Calculated properties

| crystal | symmetry | case | theory | average volume per atom [A^3/atom] | measured |
|---|---|---|---|---|---|
| LaScO3 | C2/m | at 3 GPa | CHGNet 0.3.0 (machine-learned potential) | 13.9 | LaScO3 (Pnma) at ambient pressure: volume = 13.31 Å³/atom (diffraction) |
| Ag6GaSn | Pmm2 | -1.5% equibiaxial strain in (001) | DFT-PBEsol | 17.1 | - |
| AlTaO4 | P2/c | P = 5 GPa | DFT-PBE | 10.1 | AlTaO4 (C2/m) at ambient pressure: volume = 11.73 Å³/atom (diffraction) |
| SnO2 | P3_221 | - | PET-MAD-S 1.6 (machine-learned potential) | 16.8 | SnO2 (P42/mnm): volume = 11.91 Å³/atom (diffraction) |
| VSnS4 | C2/m | uniaxial strain ∥ [001]: +2.4% | PBE+D3(BJ) | 19.6 | - |
| spinel MgCo2O4 | - | - | MACE-MPA-0 (machine-learned potential) | 10.0 | - |
| 1T-SnSe2 | P-3m1 | -2% uniaxial strain along [1-100] | PBE+D3(BJ) | 25.4 | unstrained SnSe2 (P-3m1): volume = 25.73 Å³/atom (diffraction) |
| TlAlSb2 | P-4m2 | - | SevenNet-l3i5 (machine-learned potential) | 34.3 | - |
| RbAs | P2_12_12_1 | P = 3 GPa | PET-OMAD-S (machine-learned potential) | 29.6 | RbAs (P212121) at ambient pressure: volume = 34.27 Å³/atom (diffraction) |
| SnGeTi2O8 | P3 | P = 6 GPa | DFT-PBEsol | 17.9 | - |
| HfTi3VN5 | Cm | -1% biaxial strain in the (100) plane | DFT-r2SCAN | 9.7 | - |
| Ba2TiSnO6 | Fm-3m | P = 9 GPa | DFT-r2SCAN | 12.8 | - |